FeCo5 (P-6m2, #187)
functional: r2SCAN
density of states N(E) averaged over approximately EF ± 0.4 eV: 0.845 states/eV per atom
spin polarization near the Fermi level: -70.76 %
largest local magnetic moment (spin contribution): 2.695 μB

rock salt PbSe
functional: AM05
average volume per atom: 28.8 Å³/atom
experimental value: volume 28.71 Å³/atom (diffraction)

CoNiC2O6 (R-3), Cu substituting for Ni, 1 in 4
functional: PBE
remark: doubtful: the moment doesn't fit the electron count, so bands are partly filled on this k-mesh
total spin magnetic moment of the cell: 6.17 μB
largest local magnetic moment (spin contribution): 2.602 μB

Al2GeSiO7 (Cm), (010) surface, 3.9 Å film
functional: HSE06@PBE
EA: 4.14 eV

CrPS4 (C2/m), sheet, 1 layer
functional: rev-vdW-DF2
cleavage energy: 0.30 J/m^2

Pt2SSe2Te (P3m1), sheet, 3 layers
functional: LDA
density of states N(E) averaged over approximately EF ± 0.2 eV: 0.254 states/eV per atom

Ag5CuSn2 (Pm), Cd substituting for Sn (site 4 of 4), 25% Cd
functional: r2SCAN
density of states N(E) averaged over approximately EF ± 0.4 eV: 0.282 states/eV per atom

SrMg2N2 (P-3m1, #164), substitutional S impurity at the N site (SN), on 1 of 12 sublattice sites
functional: PBEsol0
computed HOMO-LUMO energy gap ΔEHL: 0.000 eV

TiTa (Cmmm), (100) surface, 9.7 Å film
functional: PBEsol
density of states N(E) averaged over approximately EF ± 0.2 eV: 1.537 states/eV per atom

GeSi5 (P3m1), (11-20) surface, 3.9 Å film, hydrogen-capped
functional: LDA
computed band gap Eg: 2.13 eV

Heusler VMn2Al(110) slab, t_film = 8.1 Å
functional: PBEsol
remark: doubtful
density of states N(E) averaged over approximately EF ± 0.2 eV: 0.901 states/eV per atom
spin polarization near the Fermi level: -35.50 %
largest local magnetic moment (spin contribution): 2.365 μB

SnSSe (C2/m, #12), 2D form, 1-layer-thick film
functional: PBE+D3(BJ)
ionization potential (IP): 6.12 eV

SrCu2Sb2(110) slab (P4/nmm, #129), t_film = 9.0 Å
functional: optB86b-vdW
computed band gap Eg: 0.00 eV
experimental value: bulk SrCu2Sb2 (P4/nmm): band gap 0 eV (a metal, no gap)

W2SSe2Te (Cm, #8), 2D form, 1-layer-thick film
functional: r²SCAN+D3(BJ)
effective mass of electrons: 0.43 m0

ordered GeSe0.5Te0.5(010) slab (Cm, #8), t_film = 6.1 Å
functional: PBEsol
EA: 4.32 eV

ordered Al1.5Ga0.5O3 (Cm, #8)
functional: revPBE
remark: doubtful: it includes the strain energy of another functional's geometry
formation energy: -2.44 eV atom⁻¹

ordered InAs0.75Sb0.25(11-20) slab (P3m1, #156), t_film = 6.7 Å
functional: PBE+D3(BJ)
EA: 4.01 eV

Ta6AlSiC4 (P-6m2, #187)
functional: PBE
density of states N(E) averaged over approximately EF ± 0.4 eV: 0.335 states/eV per atom

Hf2Zr3VN6 (C2, #5), neutral Zr vacancy defect (Va_Zr) (site 1 of 3), 36-atom supercell
functional: PBEsol
average outward displacement of the defect's nearest neighbors: 0.051 angstrom
maximum atomic displacement in the host lattice: 0.140 angstrom

α-GeSe, 2D form, 1-layer-thick film
functional: rev-vdW-DF2
remark: doubtful
cleavage energy: 0.46 J/m^2

ordered AlAs0.5Sb0.5 (P3m1, #156), neutral interstitial As (As_i), 48-atom supercell
functional: LDA
remark: doubtful
total spin magnetic moment of the cell: 0.062 μB
largest local magnetic moment (spin contribution): 0.021 μB

BiIn2SbTe6 (Cm), sheet, 1 layer
functional: rev-vdW-DF2
remark: doubtful
ionization potential (IP): 5.17 eV

Ti2InC (P63/mmc, #194)
functional: PBE
density of states N(E) averaged over approximately EF ± 0.4 eV: 0.360 states/eV per atom

NiPdSi(110) slab (F-43m, #216), t_film = 7.8 Å
functional: PBE
vacuum work function: 4.78 eV

Pt3Au (Pm-3m, #221)
functional: WC
remark: doubtful: it includes the strain energy of another functional's geometry
ΔE_mix vs. Fm-3m Pt and Fm-3m Au: 58.23 meV/atom

TiSi2, slab model of the (001) surface, ca. 9 Å thick
functional: PBE
cell length a: 4.781 angstrom
lattice parameter b: 4.781 angstrom
mean nearest-neighbour (NN) spacing: 2.514 angstrom
height difference Δz between the highest and lowest atoms: 6.446 angstrom

Al, slab model of the (311) surface, ca. 11 Å thick, outermost aluminum exchanged for titanium
functional: PBEsol
vacuum work function: 3.66 eV

Ni3Sn(100) slab (Pmmn, #59), t_film = 10.5 Å
functional: LDA
remark: doubtful: it includes the strain energy of another functional's geometry
E_surf: 1.86 J/m^2

In5Al3P7As (Cm, #8)
functional: SevenNet-0 (machine-learned potential)
GH: 28.73 GPa
VRH Young's modulus: 75.01 GPa

ordered In0.5Ga0.5Se, substitutional Cd impurity at the In site (CdIn) in a sheet, 25% Cd substitution
functional: HSE06
remark: doubtful
EA: 6.08 eV

CaAgCoAs2(100) slab (I-4m2, #119), t_film = 4.1 Å
functional: PBEsol
computed band gap Eg: 0.00 eV

ordered Mg0.5Zn0.5O(11-20) slab (R-3m, #166), t_film = 6.0 Å
functional: PBE
remark: doubtful: it includes the strain energy of another functional's geometry
E_surf: 1.74 J/m^2